Within DFT (PBE), F12PdPtRb4 in R-3m, #166 is found to have a volume per atom of 19.1 Å^3/atom.
Within MACE-MPA-0 (machine-learned potential), ordered Sn0.25Ge0.25Si0.5O2 in C2, #5 (under biaxial strain of -2.4% in the (100) plane) is found to have a volume per atom of 16.1 Å^3/atom.
F9LuSc2 in Cmmm, #65 was studied in DFT (PBE), where its volume per atom equals 17.9 Å^3/atom.
Within DFT (PBEsol), FeLaNi4 in P-6m2, #187 (under biaxial strain of +2.25% in the (0001) plane) is found to have a volume per atom of 14.4 Å^3/atom.
ordered HfGe0.5Si0.5O4 in I-4, #82 (under biaxial strain of -1% in the (100) plane) was studied in DFT (PBE), where its volume per atom equals 10.1 Å^3/atom.
Pt3Cd3ZnSn in Pmm2 was studied in PET-OMat-S (machine-learned potential), where its volume per atom equals 18.3 Å^3/atom.
Within DFT (PBEsol), ordered Cd0.5Zn0.5Te in Cm, #8 (under biaxial strain of +1.5% in the (001) plane) is found to have a volume per atom of 31.4 Å^3/atom.
PdNi3GeSi in Pmma (at 1.5 GPa) was studied in r2SCAN meta-GGA, where its volume per atom equals 12.1 Å^3/atom.
TaNbCN in P63mc (+0.8% biaxial strain in the (0001) plane) was studied in DFT (PBEsol), where its volume per atom equals 11.1 Å^3/atom.
3C-CSi (pressure: 4 GPa) was studied in GFN1-xTB (tight binding), where its volume per atom equals 11.1 Å^3/atom. Experiment gives CSi (F-43m) at ambient pressure a volume of 10.35 Å³/atom (diffraction).
Within MACE-MPA-0 (machine-learned potential), Pb4Se3S in Pm-3m is found to have a volume per atom of 29.5 Å^3/atom.
Within PET-OMAD-S+D3(BJ) (machine-learned potential), beta-N4Sn3 is found to have a volume per atom of 16.3 Å^3/atom.
Within DFT (PBE), willemite-II N4Si3 in I-43d, #220 is found to have a volume per atom of 9.9 Å^3/atom. When N4Si3 (P63/m) is measured, the volume is 10.40 Å³/atom (295 K, diffraction).
HfTi2N2O in I4mm (-3% biaxial strain in the (001) plane) was studied in PET-OMat-S (machine-learned potential), where its volume per atom equals 10.1 Å^3/atom.
PtIr2Al6 in Pmmm was studied in PET-OMAD-S (machine-learned potential), where its volume per atom equals 17.0 Å^3/atom.
Within DFT (PBEsol), half-Heusler LiMgP in F-43m, #216 is found to have a volume per atom of 17.7 Å^3/atom.